1. scandium pyrosilicate (P2_1/c), on the lattice of Y2Si2O7: DFT-LDA calculated band gap 4.0 eV
2. AgAuCaGeTe4 (I-4): DFT-LDA (remark: doubtful: the gap is so narrow that the bands may be crossed or inverted) calculated band gap 0.1 eV
3. InAl3As3Bi (P3m1): HSE06 hybrid DFT calculated band gap 0.4 eV
4. ordered In0.25Ga0.75N (Pmm2): mBJ calculated band gap 2.0 eV [observed: In0.25Ga0.75N (alloy, wurtzite, P63mc): band gap = 2.71 eV (film, spectroscopic ellipsometry)]
5. ordered In0.75Al0.25P0.5As0.5 (Cmm2): r2SCANh calculated band gap 1.5 eV
6. SrCdNBr (R-3m): DD-PBE0 calculated band gap 2.2 eV
7. Mg3Sc4Rh (P4/mmm): SOGGA11 calculated band gap 0.0 eV
8. Sc4Al3N7 (R-3m): DD-PBE0+SOC calculated band gap 1.0 eV